Calculated properties

fcc Cu; GGA-PBEsol; a: 3.569 angstrom; theoretical density: 9.283 g/cm3; avg. NN distance rNN: 2.524 angstrom; mean nearest-neighbour (NN) distance of copper for a coordination number of 12: 2.524 angstrom; vs lab value: a = 3.615 Å (fcc, precise measurement), density = 8.9 g/cm³ (fcc, 298 K)
ferroelectric LiNbO3 (space group R3c); SevenNet-0+D3(BJ) (machine-learned potential); cell volume per atom: 10.8 Å³ per atom; vs lab value: volume = 10.62 Å³/atom (293 K, diffraction)